RhCuAl2 (P4/mmm) | PET-OMat-S (machine-learned potential) | bulk modulus 147 GPa
AsS3F (Pc) | r2SCANh | calculated smallest direct gap 2.514 eV
BiF6Tl (Fm-3m), -1.2% [001] uniaxial strain | PBEsol | mean electron mass 0.40 electron masses
CaFeCoC2 (I-4m2) | PBEsol | elastic constant C33 185.6 GPa | elastic constant C44 41.93 GPa | Poisson's ratio (Hill average) 0.252 | longitudinal speed of sound in a polycrystal 6.946 km/s | transverse speed of sound in a polycrystal 4.000 km/s | elastic Debye temperature 589.9 K
Co6MnRu5 (Cmmm), cell parameters taken from MnFe5Co6 | HSE06 | calculated band gap 0.00 eV
La3N6Ni2 (I4/mmm) | PET-MAD-S 1.6 (machine-learned potential) (remark: not the ground state; without LO-TO splitting) | top optical phonon 486 cm⁻¹
ordered VTa0.5Nb0.5O4 (Cmm2), ↑↓↑↓ spin stacking of (110) planes | r2SCAN | net moment 0.00 μB per atom
Ba2TiSnO6 (P4/mmm), P4/mmm order with 33% unlike pairs | HSE06 | energy relative to the Fm-3m order 11.46 meV/atom
RbCuMnTe2 (I-4m2) | HSE06 | largest spin moment on one atom 4.449 μB
Pt2SmZn2 (P4/mmm) | mTASK | density of states within about 0.2 eV of the Fermi level 1.246 states/eV per atom | spin polarisation near the Fermi level 79.58 %
C40 TiSi2 (P6222), +1% biaxial strain in the (10-10) plane | LDA | density of states within about 0.2 eV of the Fermi level 0.404 states/eV per atom | energy relative to the unstrained cell 3.423 meV/atom | mean in-plane stress, positive in tension 4.081 GPa
PtAuSn6 (R-3) | PBEsol | density 9.377 g/cm³ | mean distance to the nearest neighbour 2.678 Å | lattice constant a 6.549 Å | lattice constant c 15.79 Å | mean distance from the Au site to its 6 nearest neighbours 2.774 Å
ordered Si0.375Ge0.625 (R3m), +3% biaxial (0001) strain at constant perpendicular cell length | evGW0@r2SCAN | calculated band gap 0.72 eV
C6H8N2O2 (P21/c) | r2SCAN+D3(BJ)+SOC | volume 8.4 Å³ per atom [expt.: volume 8.64 Å³/atom (173 K, diffraction)]
FeHfLiO6Zr (R3) | PET-OMat-S (machine-learned potential) (remark: without LO-TO splitting) | top optical phonon 677 cm⁻¹
ordered Sn0.4Ge0.6S0.2Te0.8 (C2/m) | r2SCAN | lattice constant a 14.24 Å | lattice constant b 4.277 Å | lattice constant c 10.37 Å | density 6.032 g/cm³ | mean distance to the nearest neighbour 2.888 Å | β of the conventional cell 119.5 °